PET-OMat-S (machine-learned potential) predicts that CdCu4In (F-43m) has a shear modulus (Hill average) of 36.99 GPa, a Young's modulus (Hill average) of 98.93 GPa, an elastic constant C11 of 140.0 GPa, an elastic constant C12 of 81.90 GPa, an elastic constant C44 of 43.50 GPa and a Poisson's ratio (Hill average) of 0.337.
Measurements on PuSb (Fm-3m) find an ordered moment of 0.75 μB (for Pu, at a low temperature, by neutron diffraction, on a single crystal). mBEEF predicts that PuSb (Fm$\bar{3}$m) has a density of states within about 0.2 eV of the Fermi level of 3.069 states/eV per atom, a mean Fermi velocity of 0.853 10⁵ m/s, a spin polarisation near the Fermi level of 95.93 % and a largest spin moment on one atom of 5.179 μB.
DFT-PBEsol gives famatinite-type In3GaAs4 (I-42m) a shear modulus (Hill average) of 29.47 GPa, a Young's modulus (Hill average) of 75.74 GPa, an elastic constant C11 of 84.75 GPa, an elastic constant C12 of 45.51 GPa, an elastic constant C13 of 45.72 GPa and an elastic constant C33 of 84.69 GPa.
HSE06+D3(BJ) predicts that C$_{14}$H$_{12}$N$_{2}$O$_{4}$ (P$\bar{1}$) (external pressure of 3 GPa) has a calculated band gap of 3.4 eV.